Computed values

Nb₂TaP₃ in Cm, -4.5% uniaxial strain parallel to [010] by MACE-MPA-0+D3(BJ) (machine-learned potential) -> atomic volume 14.8 Å^3/atom
α-Sn by GFN1-xTB (tight binding) -> atomic volume 34.4 Å^3/atom; vs lab value: volume 34.19 Å³/atom (diffraction)
Hf₂CaSrO₆ in P4/mmm, pressurized to 3 GPa by PBE -> atomic volume 13.9 Å^3/atom
TiScC₂ in R3̄m, +2% uniaxial strain parallel to [0001] by SevenNet-l3i5 (machine-learned potential) -> atomic volume 11.5 Å^3/atom
Hg₂Cd₂S₂TeSe in Pm, +2.4% uniaxial strain parallel to [001] by MACE-MPA-0+D3(BJ) (machine-learned potential) -> atomic volume 29.0 Å^3/atom
Li₆CS in P6̄m2, +1.5% biaxial strain parallel to (0001) by PET-OMat-S (machine-learned potential) -> atomic volume 12.6 Å^3/atom
Ni₃Pt in Pmmm by PBEsol -> atomic volume 11.7 Å^3/atom
Cu₃InO₂ in Pmma by PBE -> atomic volume 16.2 Å^3/atom
Ga₂TeS in Ima2 by PBEsol -> atomic volume 23.4 Å^3/atom
Al₂NP in P3m1 by r2SCAN -> atomic volume 14.9 Å^3/atom
ReNb₂WS₈ in Pmm2 by rev-vdW-DF2 -> atomic volume 18.3 Å^3/atom
SnTiPb₂O₆ in Fm3̄m, +2% uniaxial strain parallel to [110] by PBE -> atomic volume 13.4 Å^3/atom
rhombohedral FeBiO₃, pressurized to 6 GPa by PBEsol+U -> atomic volume 11.6 Å^3/atom; vs lab value: FeBiO3 (R3c) at ambient pressure: volume 12.48 Å³/atom (diffraction)
Mn3CoNi4 in Cmmm by MACE-MPA-0 (machine-learned potential) (remark: doubtful: it relaxed to a cell whose proportions differ from the given one's by over 8%) -> atomic volume 11.7 Å^3/atom
NiIrGeSi in Pmc2₁ by r2SCAN -> atomic volume 13.8 Å^3/atom
SnHfO₄ in P4/mmm by CHGNet 0.3.0 (machine-learned potential) -> atomic volume 11.1 Å^3/atom